At the AK13 level, Pb2Cs2STe2 (space group C2/m) (remark: doubtful) shows an electron effective mass m* of 1.79 m_e.
According to LDA, lead scandium niobate (Pb2ScNbO6) (space group C2/m) has a calculated band-gap energy of 2.23 eV. As measured, Pb2ScNbO6 (alloy, Pm-3m) has a band gap of 3.2 eV (optical absorption edge).
According to EV93, Y3Ta2N5O2 (space group I4/mmm) (on the lattice of La3Ta2N5O2) has a calculated band-gap energy of 0.55 eV.
According to r2SCAN+D4, ordered In0.4Ga0.6P (space group Imm2) has a V/N of 22.1 Å³ per atom.
According to HSE06, TaScCa2O6 (space group P4/mmm) has a calculated direct band gap of 3.398 eV.
At the HSE06 level, Ni2Ga2Se5 (space group P-3m1) shows a calculated band-gap energy of 0.00 eV.
At the MS1 level, aluminum diboride (AlB2) (space group P6/mmm) (-2% [1-100] uniaxial strain) shows a density of electronic states g(E) within roughly 0.2 eV on either side of the Fermi level of 0.126 states/eV per atom, an E_strain of 6.841 meV/atom and an axial stress under uniaxial loading (tensile positive) of -12.35 GPa.
At the rev-vdW-DF2 level, ordered Hf0.8Ti0.2S0.2Se1.8 (space group Cm) shows an E_form of -1.33 eV atom⁻¹.
According to r²SCAN, Nb12O29 (space group C2/m) has a V/N of 14.0 Å³ per atom. Measurements on it find a volume of 13.96 Å³/atom (diffraction).
According to rVV10, C2H9N4O4As (space group Cc) (1 GPa) has a V/N of 8.8 Å³ per atom.
According to SevenNet-0 (machine-learned potential), ZnIn4P4Se (space group R3m) has a minimum optical phonon frequency ω_min at the Γ point (imaginary modes negative) of 38.72 1/cm.
At the rev-vdW-DF2 level, manganese(II) selenide (MnSe) (space group P-3m1) (remark: not the ground state) shows a ρ_calc of 5.621 g/cc, an average nearest-neighbor distance of 2.374 angstrom, an a of 3.770 angstrom, a c of 6.427 angstrom and a mean bond length between the Mn site and its 4 nearest neighbours of 2.386 angstrom. When MnSe (cubic, Fm-3m) is measured, the density is 5.45 g/cm³ (298 K).
At the r2SCAN+D3(BJ) level, Cs2UO4 (space group I4/mmm) (+0.75% biaxial strain in the (001) plane) shows a low-frequency dielectric constant of 12.3.
At the r²SCAN level, Li4BaSb2 (space group R-3m) (remark: doubtful: it includes the strain energy of another functional's geometry) shows an E_form of -0.92 eV atom⁻¹.
At the r²SCAN level, dizirconium silicide (Zr2Si) (space group I4/mcm) shows a V/N of 19.4 Å³ per atom. Experiment gives it a volume of 19.39 Å³/atom (diffraction).
According to vdW-DF, GaYI2Cl2 (space group P-1) (biaxially strained by +2% in the (001) plane) (remark: doubtful) has an electron effective mass m* of 1.33 m_e.
According to LAK, vanadium oxyphosphate (VPO5) (space group P4/nmm) (initialized in the P4/n phase) has a V/N of 11.5 Å³ per atom. When VPO5 (Pnma) is measured, the volume is 11.87 Å³/atom (diffraction).
At the HSE06 level, ordered Ti2Mo0.5W0.5SeTe5 (space group Cm) (uniaxial strain ∥ [010]: -3%, transverse dimensions constant) shows a density of electronic states g(E) within roughly 0.4 eV on either side of the Fermi level of 0.490 states/eV per atom.
At the MACE-MPA-0 (machine-learned potential) level, PbAgNi2 (space group P4/mmm) shows a bulk elastic modulus of 100 GPa.
According to PET-OMat-S (machine-learned potential), W2Ta3CN4 (space group P3m1) has an E_form of -0.76 eV atom⁻¹.
According to WC, Al3Ru2Nb (space group P4/mmm) (applied [001]–[100] shear of +1.12%) has a density of electronic states g(E) within roughly 0.2 eV on either side of the Fermi level of 0.741 states/eV per atom, an E_strain of 0.680 meV/atom and a tangential stress of 1.359 GPa.
At the LAK level, Hf2Pb3S7 (space group I4/mmm) (remark: doubtful: it includes the strain energy of another functional's geometry) shows an E_form of -1.13 eV atom⁻¹.
According to PET-MAD-S 1.6 (machine-learned potential), ordered ZnGa0.5Al0.5 (space group C2/m) (biaxially strained by +1.2% in the (001) plane) has an E_strain of 0.809 meV/atom and a mean in-plane stress (negative in compression) of 0.769 GPa.
At the HSE06 level, AgKC2 (space group P42/mmc) (remark: doubtful: two programs disagree under PBEsol) shows a calculated band-gap energy of 3.65 eV.